Calculated properties

compound, space group, case, expt., functional, cell volume per atom [Å³/atom]
LiBO₂, Iba2, spin-restricted, LiBO2 (P21/c): volume = 9.26 Å³/atom (diffraction), r2SCAN+rVV10, 9
Zr₄CdSi₂, Cmmm, -, -, DFT-r2SCAN, 19
Sr₂FeO₃Br, I4mm, -, Sr2FeO3Br (P4/nmm): volume = 16.72 Å³/atom (diffraction), r2SCAN+U+rVV10, 18
WSCl, F4̄3m, -, -, rev-vdW-DF2, 19
orthorhombic SrCuO₂, -, -, -, DFT-r2SCAN, 14
Cs₂ScInBr₆, Fm3̄m, -, -, DFT-r2SCAN, 38
V₂MoB₆, C2/m, -, -, DFT-PBE, 8
ZrC₆, Im3̄m, -, -, DFT-PBE, 7